First-principles data

formula & space group & theory & remark & atomic volume [Å3/atom] & measured \\
\hline
monoclinic Mn$_2$CoIrNi$_5$ & Cm, No. 8 & GGA-PBEsol & - & 11.1 & - \\
tetragonal SrIrSi & P4/nmm, No. 129 & MACE-MPA-0 (machine-learned potential) & doubtful: it relaxed to a cell whose proportions differ from the given one's by over 8% & 23.4 & - \\
rhombohedral Ba$_4$Pd$_4$Li$_3$AgZn$_4$ & R3m, No. 160 & PET-OMat-S (machine-learned potential) & - & 25.3 & - \\
rhombohedral Pt$_3$Cu$_4$ & R3, No. 146 & GGA-PBEsol & - & 13.1 & - \\
monoclinic Cu$_4$Ag$_2$PdIn$_3$Sn$_2$ & Pm, No. 6 & GGA-PBEsol & - & 19.0 & - \\
monoclinic ordered Cd$_{0.75}$Hg$_{0.25}$S & Pm, No. 6 & MACE-MPA-0+D3(BJ) (machine-learned potential) & - & 25.5 & - \\
orthorhombic La$_2$PtNiZn$_4$ & Amm2, No. 38 & HSE & - & 19.7 & - \\
tetragonal VRh & P4/mmm, No. 123 & r²SCAN & - & 13.4 & volume = 13.58 Å³/atom (diffraction) \\